First-principles data

Calculations on electrons as charge carriers in orthorhombic Ti5CaO11 (Pnma) with r²SCAN + SOC yield a Seebeck coefficient at 300 K (doping 1e+18 per cm³) of -698 μV/K, a Seebeck coefficient at 300 K (doping 1e+19 per cm³) of -499 μV/K, a Seebeck coefficient at 300 K (doping 1e+20 per cm³) of -302 μV/K and a Seebeck coefficient at 300 K (doping 1e+21 per cm³) of -113 μV/K.

With r²SCAN+rVV10, we obtain for rhombohedral LaCsS2 (R-3m) a mean phonon frequency (Cs) of 61 cm-1, a mean phonon frequency (La) of 111 cm-1 and a mean phonon frequency (S) of 193 cm-1.

Calculations on rhombohedral CdBa2B6O12 (R-3) with r2SCAN yield a strongest infrared line of 1406 cm-1, a strongest infrared line's intensity of 6939 km/mol, a total infrared intensity of 16746 km/mol and a highest polar longitudinal frequency of 1520 cm-1.

Calculations on electrons as charge carriers in monoclinic potassium tetrachloroaurate (KAuCl4) (P21/c) with r²SCAN + SOC yield a Seebeck coefficient at 600 K (doping 1e+18 per cm³) of -656 μV/K, a Seebeck coefficient at 600 K (doping 1e+19 per cm³) of -458 μV/K, a Seebeck coefficient at 600 K (doping 1e+20 per cm³) of -265 μV/K and a Seebeck coefficient at 600 K (doping 1e+21 per cm³) of -86 μV/K.

With r2SCAN, we obtain for zinc-blende aluminum phosphide (F-43m) (at 300 K) a frequency below which heat is carried (50%) of 112 cm-1 and a frequency below which heat is carried (90%) of 201 cm-1.

With r²SCAN and r²SCAN+rVV10, we obtain for monoclinic C8H4O4Sn (C2) (remark: signs depend on the cell's orientation) a Pockels coefficient (r22) of -0.50 pm/V and a Pockels coefficient (r63) of -0.44 pm/V.

Calculations on NiRhTeO6 (P42nm) with PBEsol+U (remark: signs depend on the cell's orientation) yield a piezoelectric stress coefficient (e15) of 0.46 C/m², a piezoelectric stress coefficient (e31) of 0.05 C/m² and a piezoelectric stress coefficient (e33) of -0.26 C/m².

Calculations on monoclinic NiBiLa2O6 (P21/c) with r²SCAN+U yield a rms displacement along one axis at 0 K (La) of 0.035 Å, a rms displacement along one axis at 0 K (Bi) of 0.029 Å, a rms displacement along one axis at 0 K (Ni) of 0.040 Å and a rms displacement along one axis at 0 K (O) of 0.062 Å.

With r2SCAN, we obtain for Gd2MoO6 (C2/c) a percent change of axes for 1 percent of volume (a) of 0.40, a percent change of axes for 1 percent of volume (b) of 0.36 and a percent change of axes for 1 percent of volume (c) of 0.31.

With r²SCAN and HSE06, we obtain for monoclinic Y15GdO24 (C2) a static dielectric constant of 13.

With r²SCAN + SOC, we obtain for electrons as charge carriers in tetragonal Al2Ru (I4/mmm) (remark: The undoped crystal's own electrons and holes change the coefficient by 10 μV/K or more up to 10²⁰ per cm³ at 300 K, up to 10²¹ at 600 K and up to 10²¹ at 900 K, and the second set's often at heavier doping and lower temperature too. Those values, of which some even have their sign reversed, hang on the overlap, and on giving electrons and holes the same relaxation time. HSE06 gives these bands a gap of 0.45 eV) a Seebeck coefficient at 900 K (doping 1e+18 per cm³) of 63 μV/K, a Seebeck coefficient at 900 K (doping 1e+19 per cm³) of 60 μV/K, a Seebeck coefficient at 900 K (doping 1e+20 per cm³) of 33 μV/K and a Seebeck coefficient at 900 K (doping 1e+21 per cm³) of -139 μV/K.

With r2SCAN, we obtain for cubic V4MgS8 (F-43m) a mean phonon frequency (Mg) of 287 cm-1, a mean phonon frequency (V) of 227 cm-1 and a mean phonon frequency (S) of 260 cm-1.

With r2SCAN, we obtain for cubic HgNaF3 (P213) a nearest neighbours (Na–F) of 2.25 Å and a nearest neighbours (Hg–F) of 2.31 Å.

Calculations on orthorhombic Ga3In2P3S3 (Pmm2) (at 600 K) with r2SCAN yield a median speed (heat carriers along the best direction) of 1.8 km/s and a median lifetime (heat carriers along the best direction) of 8.5 ps.

Calculations on rhombohedral BiSrBa3O6 (R-3) with r2SCAN yield a formation energy of -2.5 eV per atom.

Calculations on cubic double perovskite GaSr2SbO6 with HSE06 yield an electronic permittivity of 3.76, a refractive index of 1.94, a birefringence of 0.000, a reflectance below the gap of 0.102 and an electronic polarisability of 14.0 Å³ per formula unit.

As measured, BaWO4 (I41/a) has a bulk modulus of 57 GPa (scheelite, powder x-ray diffraction under pressure). With r2SCAN, we obtain for scheelite-type barium tungstate (I41/a) a highest mode slope of 3.4 cm-1/GPa, a highest mode Gruneisen parameter of 0.23, a least Gruneisen parameter of modes from 50 cm-1 of -0.33 and a bulk modulus of 63 GPa.

With r²SCAN+rVV10, we obtain for orthorhombic TaAg3Te2Se2 (Cmm2) a rms displacement along one axis at 0 K (Ag) of 0.051 Å, a rms displacement along one axis at 0 K (Ta) of 0.033 Å, a rms displacement along one axis at 0 K (Te) of 0.043 Å and a rms displacement along one axis at 0 K (Se) of 0.046 Å.

With r2SCAN, we obtain for rhombohedral DyNaS2 (R-3m) a strongest infrared line of 186 cm-1, a strongest infrared line's intensity of 1149 km/mol, a total infrared intensity of 1500 km/mol and a highest polar longitudinal frequency of 312 cm-1.

With r2SCAN, we obtain for hexagonal SnCuEr3S7 (P63) a refractive indices for light polarised (across c) of 2.676 and a refractive indices for light polarised (along c) of 2.671.

With HSE06, we obtain for monoclinic Sc4Y3LaO12 (Pm) an electronic permittivity of 4.13, a refractive index of 2.03, a birefringence of 0.046, a reflectance below the gap of 0.116 and an electronic polarisability of 30.6 Å³ per formula unit.

Calculations on hole carriers in monoclinic Zr3O3N2 (Cm) with r²SCAN + SOC yield a Seebeck coefficient at 300 K (doping 1e+18 per cm³) of 685 μV/K, a Seebeck coefficient at 300 K (doping 1e+19 per cm³) of 486 μV/K, a Seebeck coefficient at 300 K (doping 1e+20 per cm³) of 290 μV/K and a Seebeck coefficient at 300 K (doping 1e+21 per cm³) of 100 μV/K.

Calculations on monoclinic TiHfS4 (C2/m) (at 300 K) with r²SCAN+rVV10 yield a lattice thermal conductivity (a) of 1.9 W/(m K), a lattice thermal conductivity (b) of 6.0 W/(m K) and a lattice thermal conductivity (c) of 3.6 W/(m K).

With r²SCAN+rVV10, we obtain for monoclinic InRb3S3 (C2/m) (at 300 K) a lattice thermal conductivity within one 100 nm grain (a) of 0.68 W/(m K), a lattice thermal conductivity within one 100 nm grain (b) of 0.46 W/(m K) and a lattice thermal conductivity within one 100 nm grain (c) of 0.58 W/(m K).